DFT results

Compound	Space group	Case	Method	Remark	Atomic volume [Å³ per atom]	measured
K2MgCoH6	P-3m1	at 5 GPa	GAM	-	12.2	-
CdZn5O6	P3m1	-	MACE-MPA-0 (machine-learned potential)	-	13.1	-
PtCuAl	Imma	-	PBEsol	-	13.2	-
Co9AuSn2	P-3m1	-	PBEsol	-	12.5	-
GaAlBP3	Cm	-	SCAN	-	17.2	-
CuFe5Se8	F-43m	-	r²SCAN	doubtful: the cell isn't fully relaxed	19.4	-
BiSbSi2O7	C2	-	vdW-DF-cx	-	13.6	-
Ba6SSe3Te2	C2/m	-	PBEsol	-	36.9	-
YCu4Al2	I4/mmm	-1.2% biaxial strain in the (001) plane	PET-MAD-S 1.6 (machine-learned potential)	-	14.5	-
VGe2	I4/mmm	-	OFR2	-	14.3	-
Pt7Cu	Fm-3m	at 5 GPa	PET-OMAD-S (machine-learned potential)	-	14.3	Pt7Cu (Fm-3m) at ambient pressure: volume 14.77 Å³/atom (diffraction)
Ti5WIr4	P4/mmm	-	MACE-MPA-0 (machine-learned potential)	-	15.2	-